With PBE, we obtain for hexagonal C2WZr [P-6m2] a DOS within ~0.2 eV of E_F of 0.171 states/eV per atom and an average Fermi velocity of 5.071 10⁵ m/s.
With PBEsol, we obtain for a (110)-oriented tetragonal AuCuTi2 surface [P4mm] (slab thickness = 4.5 Å) a specific surface energy of 1.84 J m-2.
With r2SCAN, we obtain for a (001)-oriented orthorhombic BaFe2Se3 surface [Pnma] (slab thickness = 8.9 Å) (remark: not the ground state; doubtful) a DOS within ~0.2 eV of E_F of 0.264 states/eV per atom and a spin polarization around the Fermi energy of 24.03 %.
With PBEsol, we obtain for the N_O defect (next to 2 Nb and 1 Ru) in orthorhombic NbO4Ru [Cmmm] (1/16 substitution) an a of 6.501 angstrom, a b-axis lattice constant of 6.594 angstrom, a c lattice constant of 3.094 angstrom, an average nearest-neighbor distance at the 3-coordinate dopant site of 1.948 angstrom and a relative change in mean atomic volume of 0.154 %.
Calculations on the v_Y (q = 0) defect in cubic yttrium hexaboride [Pm-3m] (28-atom supercell, Y-rich conditions) with LDA (remark: doubtful: it includes the strain energy of another functional's geometry) yield a formation energy of 3.49 eV.
Calculations on a sheet of tetragonal CdO2Pb [P4mm] (1-layer slab) with rev-vdW-DF2 (remark: doubtful) yield an IP of 4.13 eV.
With PET-MAD-S 1.6 (machine-learned potential), we obtain for the (0001) surface of hcp Ru [P63/mmc] (8.5 Å film) a specific surface energy of 2.75 J m-2.
With r2SCAN, we obtain for trigonal Cd2S3Zn [P3m1] an a of 4.029 angstrom and a c lattice constant of 9.993 angstrom.
Measurements on Bi2S3 (Pnma) find a smallest direct gap of 1.7 eV (electrodeposited film). Calculations on rhombohedral bismuth sulphide [R-3m] with HSE06@PBE yield a theoretical E_g (direct) of 1.270 eV.
Calculations on a (10-10)-oriented hexagonal ordered Sn0.5Ge0.5 surface [P63mc] (H-terminated 11.2 Å slab) with r²SCAN+D3(BJ) (remark: doubtful: it includes the strain energy of another functional's geometry) yield a surface formation energy with respect to the bulk and H2 molecules of 0.468 J m-2.
With PBEsol, we obtain for CsRbNi2Cl6 [P-6m2] a maximum local spin moment of 1.429 μ_B.
With PBE, we obtain for VCoCuAl [P4mm] a DOS within ~0.2 eV of E_F of 0.834 states/eV per atom, an average Fermi velocity of 2.337 10⁵ m/s, a spin polarization around the Fermi energy of -8.45 % and a maximum local spin moment of 0.456 μ_B.
Calculations on the v_C (q = 0) defect in rhombohedral C2NbY [R-3m] (28-atom supercell, elemental reference states) with PET-OMat-S (machine-learned potential) yield a formation energy of -0.13 eV.
Calculations on the (11-20) surface of Ga2AlAs3 [P3m1] (10.1 Å film) with HSE06 yield a theoretical E_g of 1.37 eV.
With WC, we obtain for tetragonal AgBiBr2CsI4K [I-4m2] (remark: doubtful: it includes the strain energy of another functional's geometry) an energy relative to the composition-weighted average of CsKAgBiBr6 and CsKAgBiI6 in their F-43m forms of 3.134 meV atom⁻¹.
With PBE, we obtain for GeSiCSn [R3m] a mean atomic volume of 19.0 Å³ per atom.
When SrTiO3 (cubic perovskite, Pm-3m) is measured, the ionisation energy is 7.5 eV ((001) face, photoelectron spectroscopy). Calculations on a (100)-oriented antiferrodistortive strontium titanium trioxide surface (slab thickness = 5.4 Å) with LDA yield an IP of 5.84 eV.
With MACE-MPA-0+D3(BJ) (machine-learned potential), we obtain for orthorhombic Ge3Hf3N4O6 [Amm2] a mean atomic volume of 12.6 Å³ per atom.
With LDA, we obtain for orthorhombic ordered Sc0.5In0.5N [Pmmn] a mean atomic volume of 11.6 Å³ per atom.
With PBE, we obtain for the (11-20) surface of InBP2 [P3m1] (7.2 Å film) an IP of 4.82 eV.
With PBE, we obtain for B4PN3 [P-43m] a directionally averaged hole effective mass (harmonic mean) of 0.424 mₑ, a Hill-averaged shear modulus G_H of 261.2 GPa, a Young's modulus E in the Hill approximation of 596.6 GPa, a max. Γ phonon freq. (computed cell) of 1153 cm⁻¹, an energy relative to the composition-weighted average of BN and BP in their F-43m forms of 480.5 meV atom⁻¹ and a VRH Poisson's ratio of 0.142.
Calculations on a (010)-oriented orthorhombic zinc germanium dinitride surface [Pna21] (slab thickness = 13.0 Å) with HSE06@PBE yield a conduction band minimum below the vacuum level of 4.14 eV.
Calculations on a (11-20)-oriented hexagonal MoN2Ti surface [P-6m2] (slab thickness = 4.3 Å) with LDA yield a specific surface energy of 2.75 J m-2.
With r2SCAN, we obtain for the (11-20) surface of Cs2O [R-3m] (10.7 Å film) an IP of 2.02 eV.
With PBEsol, we obtain for SiO2 [Fddd] an a of 4.734 angstrom, a b-axis lattice constant of 9.486 angstrom and a c lattice constant of 14.79 angstrom.
With PBE+D3(BJ), we obtain for rhombohedral ordered InTe0.5Se0.5 [R3m] a mean atomic volume of 31.9 Å³ per atom.
With PBEsol, we obtain for the (110) surface of Pb2SeTe [Pmc21] (9.5 Å film) a conduction band minimum below the vacuum level of 4.11 eV.
Calculations on orthorhombic CHfN2Zr2 [Imm2] with PET-MAD-S 1.6 (machine-learned potential) yield a compression modulus of 208 GPa.
Calculations on a (0001)-oriented rhombohedral O6TeTl6 surface [R-3] (slab thickness = 3.7 Å) with PBE yield a conduction band minimum below the vacuum level of 1.97 eV.
With SevenNet-0 (machine-learned potential), we obtain for a (100)-oriented tetragonal HfTe8W surface [P422] (slab thickness = 13.2 Å) a specific surface energy of -0.02 J m-2.
Calculations on orthorhombic Hf2N3Nb [Immm] with rVV10 (remark: doubtful: it includes the strain energy of another functional's geometry) yield a ΔH_f of -1.51 eV/atom.
Experiment gives HfO2 (phase not stated) an electron affinity of 2.5 eV. Calculations on a (100)-oriented rutile hafnium(IV) oxide surface (slab thickness = 4.8 Å) with HSE06@PBE yield a conduction band minimum below the vacuum level of 2.88 eV.